Calculated properties

With rev-vdW-DF2, we obtain for Bi2MgTe4 [R-3m] a Voigt–Reuss–Hill shear modulus of 20.23 GPa, a Young's modulus E in the Hill approximation of 50.88 GPa, an elastic stiffness coefficient c11 of 69.02 GPa, an elastic stiffness coefficient c12 of 22.25 GPa and an elastic stiffness coefficient c13 of 23.67 GPa.
With MACE-MPA-0 (machine-learned potential), we obtain for Ni12Pd3Fe [P4/mmm] a Voigt–Reuss–Hill shear modulus of 89.38 GPa, a Young's modulus E in the Hill approximation of 232.9 GPa, an elastic stiffness coefficient c11 of 270.7 GPa, an elastic stiffness coefficient c12 of 158.8 GPa, an elastic stiffness coefficient c13 of 160.4 GPa and an elastic stiffness coefficient c33 of 270.8 GPa.
With MACE-MPA-0 (machine-learned potential), we obtain for GaRh5P [P4/mmm] a Voigt–Reuss–Hill shear modulus of 80.63 GPa, a Young's modulus E in the Hill approximation of 215.7 GPa, an elastic stiffness coefficient c11 of 303.8 GPa, an elastic stiffness coefficient c12 of 189.8 GPa, an elastic stiffness coefficient c13 of 169.6 GPa and an elastic stiffness coefficient c33 of 322.1 GPa.
With PET-OMat-S (machine-learned potential), we obtain for FeCrW [Imma] a Voigt–Reuss–Hill shear modulus of 92.51 GPa, a Young's modulus E in the Hill approximation of 245.9 GPa, a Hill-averaged Poisson ratio of 0.329, a vL (polycrystal) of 5.321 km/s, a polycrystalline transverse sound velocity of 2.687 km/s and a θD from elastic constants of 385.4 K.
Calculations on PbTe (lead monotelluride) [Fm-3m] (at the lattice parameters of InTe) with LDA yield a Voigt–Reuss–Hill shear modulus of 38.94 GPa, a Young's modulus E in the Hill approximation of 101.8 GPa, an elastic stiffness coefficient c11 of 245.1 GPa, an elastic stiffness coefficient c12 of 9.03 GPa, an elastic stiffness coefficient c44 of 14.32 GPa and a Hill-averaged Poisson ratio of 0.307. As measured, unstrained PbTe (Fm-3m) has a Young's modulus of 54.1 GPa (300 K, ultrasonic pulse-echo), a C12 of 7.7 GPa (300 K) and a C44 of 13.2 GPa (300 K). As measured, unstrained PbTe (altaite, Fm-3m) has a C11 of 107.95 GPa (298 K). As measured, unstrained PbTe (cubic, Fm-3m) has a shear modulus of 22 GPa (polycrystal, 293 K) and a Poisson's ratio of 0.27 (293 K, polycrystal average from single-crystal data).
Calculations on Heusler GaRu2Ti with SevenNet-0 (machine-learned potential) yield a Voigt–Reuss–Hill shear modulus of 55.56 GPa, a Young's modulus E in the Hill approximation of 152.6 GPa, an elastic stiffness coefficient c11 of 263.8 GPa, an elastic stiffness coefficient c12 of 169.5 GPa, an elastic stiffness coefficient c44 of 62.03 GPa and a Hill-averaged Poisson ratio of 0.373.
With MACE-MPA-0 (machine-learned potential), we obtain for SnLaO2Br [Fmm2] a Voigt–Reuss–Hill shear modulus of 29.87 GPa, a Young's modulus E in the Hill approximation of 75.51 GPa, a Γ-point frequency of the computational cell's topmost phonon branch of 480.6 cm⁻¹, an E − E(I4mm ordering) of 19.20 meV/atom, a Hill-averaged Poisson ratio of 0.264 and a vL (polycrystal) of 3.945 km/s.
With MACE-MPA-0 (machine-learned potential), we obtain for NiPdBa2Sb2 [P-6m2] a Voigt–Reuss–Hill shear modulus of 20.99 GPa, a Young's modulus E in the Hill approximation of 55.09 GPa, an elastic stiffness coefficient c11 of 95.40 GPa, an elastic stiffness coefficient c12 of 58.44 GPa, an elastic stiffness coefficient c13 of 25.56 GPa and an elastic stiffness coefficient c33 of 58.70 GPa.
With PET-OMat-S (machine-learned potential), we obtain for Ni6PtW [P4/mmm] a Voigt–Reuss–Hill shear modulus of 89.32 GPa, a Young's modulus E in the Hill approximation of 235.3 GPa, an elastic stiffness coefficient c11 of 290.9 GPa, an elastic stiffness coefficient c12 of 174.9 GPa, an elastic stiffness coefficient c13 of 177.2 GPa and an elastic stiffness coefficient c33 of 292.4 GPa.
With r²SCAN, we obtain for Cs2KHfOF5 [I4mm] a Voigt–Reuss–Hill shear modulus of 18.90 GPa, a Young's modulus E in the Hill approximation of 48.58 GPa, an elastic stiffness coefficient c11 of 60.12 GPa, an elastic stiffness coefficient c12 of 34.58 GPa and an elastic stiffness coefficient c13 of 19.80 GPa.
With MACE-MPA-0 (machine-learned potential), we obtain for InRuO4 [P2_1/c] a Voigt–Reuss–Hill shear modulus of 61.68 GPa, a Young's modulus E in the Hill approximation of 165.3 GPa, a Hill-averaged Poisson ratio of 0.340, a vL (polycrystal) of 6.311 km/s, a polycrystalline transverse sound velocity of 3.108 km/s and a θD from elastic constants of 452.2 K.
With PET-OMat-S (machine-learned potential), we obtain for TiMnIrRu [P-43m] a Voigt–Reuss–Hill shear modulus of 88.94 GPa, a Young's modulus E in the Hill approximation of 233.6 GPa, a Γ-point frequency of the computational cell's topmost phonon branch of 322.2 cm⁻¹, an E − E(F-43m ordering) of 13.95 meV/atom, a Hill-averaged Poisson ratio of 0.313 and a vL (polycrystal) of 5.351 km/s.